DFT results

DFT-PBEsol gives BaSrZrTiO6 (space group I-4) a ρ_calc of 5.771 g/cm³, an average nearest-neighbour interatomic distance of 2.134 angstrom, a lattice constant a of 5.709 angstrom, a cell parameter along the c axis of 8.123 angstrom, an average distance from Zr to its 6 nearest neighbors of 2.088 angstrom and an average distance from Ti to its 6 nearest neighbors of 1.971 angstrom.
DFT-PBE predicts that a Ni3In2Bi2(001) slab (space group C2/m) (t_film = 10.4 Å) has a density of states within about 0.2 eV of the Fermi energy of 0.673 states/eV per atom.
DFT-PBE gives VSiC2 (space group R3m) a density of states within about 0.2 eV of the Fermi energy of 0.520 states/eV per atom and an average Fermi velocity of 2.612 10⁵ m/s.
DFT-PBEsol predicts that the neutral point defect V(Si) (6-fold site) in PtNi3Si4 (space group Amm2) (32 atoms per supercell, pure elements as reference) has a formation enthalpy of 1.44 eV.
DFT-PBEsol predicts that Pb substituting for Ga (site 2 of 3) in Ga6AsN5 (space group P31m) (1 in 18) (remark: doubtful) has a total magnetic moment per cell of 0.926 μ_B.
DFT-PBE predicts that the neutral point defect Se(S) in ZnCd2SSe2 (space group Cm) (30 atoms per supercell, pure elements as reference) has a formation enthalpy of 0.04 eV.
DFT (r2SCAN) gives an ordered Sn0.5Ge0.5Te(110) slab (space group P4/mmm) (t_film = 6.1 Å) an electron affinity of 3.57 eV.
SevenNet-l3i5 (machine-learned potential) gives W2MoSi6 (space group C2/m) a V/N of 13.7 Å3/atom.
DFT-PBE gives an ordered Hf0.5Zr0.5O2(100) slab (space group Pmmn) (t_film = 5.4 Å) (remark: doubtful: it includes the strain energy of another functional's geometry) a surface formation energy of 1.60 J/m².
DFT (r2SCAN) predicts that Ti5ZrN6 (space group P-3m1) has a density of states within about 0.4 eV of the Fermi energy of 0.390 states/eV per atom.
PW91 gives Zn2SeS (space group P-4m2) (remark: doubtful: it includes the strain energy of another functional's geometry) a formation energy referenced to the F-43m phases of ZnS and ZnSe of 10.97 meV atom⁻¹.
HSE06@PBE gives a neutral N interstitial in willemite-II Si3N4 (space group I-43d) (28-atom cell) a calculated largest gap near E_F of 2.141 eV, a calculated HOMO-LUMO gap of 1.479 eV, a total magnetic moment per cell of 1 μ_B and a maximum spin magnetic moment on a single atom of 0.182 μ_B. As measured, undoped Si3N4 (γ, spinel, Fd-3m) has a band gap of 5.05 eV.
MACE-MPA-0 (machine-learned potential) gives a Zr3Ga2(100) slab (space group P4/mbm) (t_film = 3.6 Å) a surface formation energy of 1.84 J/m².
PET-MAD-S 1.6 (machine-learned potential) predicts that a two-dimensional crystal of ordered Si0.25Ge0.75C (remark: doubtful: the cell and its end members may not have kept one structure) has an alloy formation energy referenced to the corresponding SiC and GeC sheets of 3.529 meV atom⁻¹.
WC gives a PtAu(11-20) slab (space group P-6m2) (t_film = 12.5 Å) (remark: doubtful: it includes the strain energy of another functional's geometry) a surface formation energy of 1.59 J/m².
DFT (LDA) predicts that the point defect Sb(Si) in LaRu2Si2 (space group I4/mmm) (10% Sb doping) has a density of states within about 0.4 eV of the Fermi energy of 0.484 states/eV per atom.
DFT-PBEsol gives TlPbI3 (thallium lead iodide) (space group Cmcm) a V/N of 39.6 Å3/atom. Experimentally, it has a volume of 40.81 Å³/atom (diffraction).
PBE+D3(BJ) predicts that zincblende gallium(III) arsenide has a V/N of 23.1 Å3/atom. In the lab, GaAs (F-43m) shows a volume of 22.59 Å³/atom (diffraction).
DFT-PBE gives the (11-20) surface of TaNbN2 (space group P-6m2) (4.4 Å film) a surface formation energy of 2.99 J/m².
DFT (LDA) gives the (11-20) surface of CaGaAl2As (space group P3m1) (4.2 Å film) a valence band maximum below the vacuum level of 4.44 eV.
DFT (r2SCAN) gives the (11-20) surface of α-Zr (space group P63/mmc) (6.4 Å film) (remark: doubtful: the cell's symmetry or starting geometry may have kept it from a lower structure) a vacuum work function of 3.21 eV. Experiment gives Zr (P63/mmc) a work function of 3.9 eV (thermionic emission).
DFT (LDA) gives the (11-20) surface of Al5P4As (space group R3m) (3.9 Å film) a calculated band gap E_g of 2.19 eV.
DFT-PBE predicts that ordered In0.6Ga0.4P0.6Sb0.4 (space group Cm) has a calculated band gap E_g of 0.00 eV.
TPSS gives a sheet of Sb3GaSe4Te2 (remark: doubtful) an electron affinity of 4.57 eV.
PBE+D3(BJ) predicts that alpha-quartz germanium oxide (space group P3_221) has a calculated direct band gap of 3.266 eV. As measured, GeO2 (P3221) has a band gap of 6.6 eV (hexagonal, quartz type).
BLYP gives tetragonal Fe2B (space group I4/mcm) a magnetic moment per atom of 1.12 μB/atom. As measured, it has a saturation moment per atom of 1.27 μB (CuAl2 type).
DFT-PBEsol gives Zr3CN (space group R3c) a lattice constant a of 5.656 angstrom and a cell parameter along the c axis of 15.80 angstrom.
DFT-PBE predicts that a WRuO4(010) slab (space group Cmmm) (t_film = 3.4 Å) (remark: doubtful: it includes the strain energy of another functional's geometry) has a surface formation energy of 0.70 J/m².
DFT (LDA) gives Ga3PAsSb (space group P3m1) a K_0 of 70 GPa.
DFT (r2SCAN) gives the point defect Zn(Al) in ordered Ga0.5Al0.5B2N3 (space group Cm) (1 out of 6) (remark: doubtful: the moment doesn't fit the electron count, so bands are partly filled on this k-mesh) a total magnetic moment per cell of 0.709 μ_B and a maximum spin magnetic moment on a single atom of 0.095 μ_B.
DFT-PBEsol predicts that the point defect C(Ge) (site 2 of 3) in ordered Ge0.375Si0.625 (space group Pm) (1 out of 12) has a calculated HOMO-LUMO gap of 0.143 eV.
PET-OMAD-S (machine-learned potential) gives LiB2C4 (space group Amm2) a softest optical mode frequency at q = 0 (negative if unstable) of 241.1 cm-1.